Computed values

formula, space group, system, measured, theory, remark, result
tetragonal rubidium magnesium arsenide (RbMgAs), P4/nmm, fixed RbMgSb cell, -, DD-r2SCANH, -, calculated smallest direct gap 1.546 eV
HP3-silicon disulfide, -, pressurized to 6 GPa, -, MS1, -, calculated smallest direct gap 3.193 eV
orthorhombic strontium magnesium sulfide (SrMgS2), Pmmn, -, -, HSE06, -, calculated smallest direct gap 3.364 eV
triclinic C5H5NTe3, P-1, pressurized to 4.5 GPa, -, PBE0-1/3, doubtful, calculated smallest direct gap 2.051 eV
C8H10N2, P21/c, at 8 GPa, -, GW (G0W0@PBEsol), -, calculated smallest direct gap 8.057 eV
orthorhombic mercury(II) chloride, Pnma, +4.5% isotropic strain within the (100) plane, unstrained HgCl2 (Pnma): band gap 4.4 eV, HSE06+D3, -, calculated smallest direct gap 4.512 eV; strain energy E_s 5.092 meV per atom; avg. in-plane stress (+ = tension) 0.586 GPa
trigonal strontium sodium sulfide (SrNa2S2), P-3m1, -, -, r2SCAN50, -, calculated smallest direct gap 6.448 eV
triclinic C16H11ClO, P1, -0.5% isotropic strain within the (001) plane, -, r2SCAN+D3(BJ)-ATM, -, calculated smallest direct gap 2.390 eV
orthorhombic In3B2As5, Imm2, -, -, HSE06, -, calculated smallest direct gap 0.574 eV
tetragonal calcium gallium oxide (Ca3Ga2O6), I4/mmm, -, -, r2SCAN, -, calculated smallest direct gap 3.066 eV
trigonal Cd3Mg3S2Se4, P3m1, uniaxial [11-20] strain of -2%, -, mTASK, -, calculated smallest direct gap 3.060 eV
tetragonal lithium barium orthosilicate, I-42m, -2% isotropic strain within the (100) plane, -, GW (G0W0@HSE06), -, calculated smallest direct gap 7.624 eV; median photon energy of the optical transitions 14.03 eV
triclinic ordered Hf0.125Ti0.875O2, P1, "uniaxial strain ∥ [001]: +2%, transverse dimensions constant", -, HSE06, -, calculated smallest direct gap 3.941 eV
Ca5B3O9F, Cm, +4.5% shear strain between [100] and [010], -, r2SCAN, -, calculated smallest direct gap 4.877 eV
famatinite-type In0.75Ga0.25As, I-42m, uniaxial [001] strain of +1.5%, "unstrained In0.75Ga0.25As (alloy, F-43m): band gap 0.57 eV (13 K, photoluminescence)", HSE06, -, calculated smallest direct gap 0.481 eV
monoclinic NaMg2AlSeS3, Cm, "+2% biaxial strain in (010), no Poisson relaxation", -, HSE06, -, calculated smallest direct gap 4.026 eV; strain energy E_s 5.769 meV per atom; avg. in-plane stress (+ = tension) 1.988 GPa
orthorhombic ordered SnS0.5Se0.5, Pmn2_1, -, -, rev-vdW-DF2, -, calculated smallest direct gap 0.803 eV
triclinic C10H6Te2, P-1, -2.4% isotropic strain within the (001) plane, -, M06-HF, -, calculated smallest direct gap 7.931 eV
wolframite-type magnesium tungstate, -, -, "band gap 4.95 eV (77 K, excitation threshold of thermally stimulated luminescence)", BLYP, -, calculated smallest direct gap 3.430 eV
tetragonal ytterbium bismuth oxide (Yb4Bi2O), I4/mmm, -, -, PBE0, 4f levels left out, calculated smallest direct gap 2.065 eV; median photon energy of the optical transitions 4.871 eV
monoclinic indium gallium aluminum arsenide (In3Ga4AlAs8), Pm, -1% isotropic strain within the (010) plane, -, OFR2, -, calculated smallest direct gap 0.244 eV
monoclinic Be3ZnS3Te, Pm, -, -, HSE06, -, calculated smallest direct gap 2.539 eV; median photon energy of the optical transitions 7.459 eV
triclinic C20H14N2, P-1, -, -, LDA, -, calculated smallest direct gap 2.156 eV
triclinic indium aluminum gallium selenide (In2AlGaSe4), P1, "+1.6% biaxial strain in (010), no Poisson relaxation", -, r2SCAN, -, calculated smallest direct gap 1.225 eV